Relaxed structures from a DFT study of As on O's site in SnO (P4/nmm)

They can include metastable forms and reference structures, such as a clean host or a free molecule. Learned potentials proposed many of the starting structures, and made any amorphous part.

A periodic cell (AsO23Sn24, charge -1), relaxed in r2SCAN+rVV10 with forces of up to 0.14 eV/Å left:
48
Lattice="7.5891 -3.7946 4.7668 3.7946 7.5891 -4.7668 -3.7946 7.5891 4.7668" pbc="T T T"
Sn 2.785 2.823 -1.093
Sn 2.807 6.555 -1.137
Sn 6.634 6.688 -1.15
Sn 2.832 10.522 -1.146
O 5.019 2.896 -0.132
O 2.836 8.533 -0.107
O 0.683 2.841 0.043
O 6.758 4.851 0.015
O 4.692 6.565 -0.016
O 6.554 8.59 0.02
O 0.988 10.487 0.032
O 0.661 14.191 -0.034
O 8.533 2.84 0.114
O 2.822 4.616 0.073
O 1.027 6.631 0.113
O 4.636 10.483 0.062
As 2.865 0.964 0.756
Sn 4.793 4.673 1.119
Sn 4.675 8.538 1.14
Sn 0.338 0.921 1.245
Sn 5.399 1.033 1.166
Sn 0.878 4.705 1.198
Sn 8.528 4.779 1.166
Sn 1.045 8.548 1.191
Sn 0.9 12.386 1.154
Sn 6.587 -0.878 3.534
Sn 2.92 6.505 3.503
Sn 6.515 10.354 3.538
Sn 2.996 10.519 3.485
Sn 2.759 2.863 3.611
Sn 6.729 2.913 3.602
Sn 6.65 6.564 3.652
Sn -0.916 6.696 3.682
O 3.084 8.498 4.368
O 6.416 -2.842 4.473
O 4.764 2.866 4.636
O 6.653 1.083 4.727
O 1.214 6.647 4.747
O 4.767 -0.788 4.752
O 2.848 4.623 4.833
O -0.958 4.883 4.822
O 4.731 6.468 4.754
O 6.543 8.418 4.769
O 6.74 4.74 4.881
Sn 4.768 1.043 5.891
Sn 4.747 4.67 5.939
Sn 4.746 8.469 5.896
Sn 0.973 4.832 5.956
